Computed values

We ran r2SCAN on ScIrCu (Imma, No. 74) and found that its volume is 15.4 Å³/atom.

When KV2Te3 (P2_1/m, No. 11) is calculated with r2SCAN+rVV10, the volume is 28.8 Å³/atom.

When ZrOsSi (Pnma, No. 62) is calculated with r2SCAN, the volume is 16.2 Å³/atom.

We ran r2SCAN on hexagonal Tb(OH)3 and found that its volume is 8.7 Å³/atom. Experiment gives it a volume of 8.86 Å³/atom (diffraction).

We ran r2SCANh on BiCu2Mg28AlO32 (Cmmm, No. 65) and found that its volume is 9.6 Å³/atom.

We ran r2SCAN+rVV10 on Sr2CuZn2 (C2/m) and found that its volume is 26.1 Å³/atom.

We ran r2SCAN on Ti18BC15 (C2/m, No. 12) and found that its volume is 10.9 Å³/atom.

When Ag6GeO4(SO4) (I4_1/amd, No. 141) is calculated with HSE06, the volume is 14.6 Å³/atom. Measurements on Ag6GeO4(SO4) (I41/amd) find a volume of 14.42 Å³/atom (diffraction).